Crystal & Space group & System & experiment & Theory & Remark & Result \\
\hline
tetragonal SrMg$_2$Y & P4/mmm & - & - & MACE-MPA-0 (machine-learned potential) & - & B$_0$ 29 GPa \\
tetragonal ZrAuAl$_2$ & P4/mmm & - & - & HSE06 & - & elastic stiffness coefficient c$_{13}$ 85.04 GPa; elastic stiffness coefficient c$_{33}$ 192.0 GPa; elastic stiffness coefficient c$_{44}$ 77.60 GPa; polycrystalline Poisson's ratio ν (Hill average) 0.270; polycrystalline longitudinal elastic wave velocity v$_l$ 5.144 km/s; transverse wave speed c$_T$ in a polycrystalline solid 2.889 km/s \\
trigonal GaAl$_2$N$_3$ & P$\bar{3}$m1 & P = 4 GPa & GaAl2N3 (alloy, P63mc): band gap = 4.87 eV (film, optical transmittance and reflectance) & DSH & - & calculated VBM–CBM gap 5.01 eV \\
rhombohedral ordered AlP$_{0.8}$Sb$_{0.2}$ & R3m & - & - & PBEsol & - & average volume per atom 22.0 Å³ per atom \\
CsI & P63/mmc & - & - & LDA & - & frequency of the lowest Γ-point optical mode (negative values denote imaginary frequencies) 46.85 1/cm \\
cubic aluminum arsenate & F$\bar{4}$3m & - & - & BLYP & doubtful & hole effective mass (harmonic mean over directions) 1.854 m_0 \\
rhombohedral BeZnS$_2$ & R3m & ε$_{biax}$ = -1.6% in the (0001) plane & - & DD-RSH-CAM & - & calculated VBM–CBM gap 4.21 eV \\
hexagonal ZrPdSi & P$\bar{6}$m2 & - & - & vdW-DF3-opt1 & - & average volume per atom 16.5 Å³ per atom \\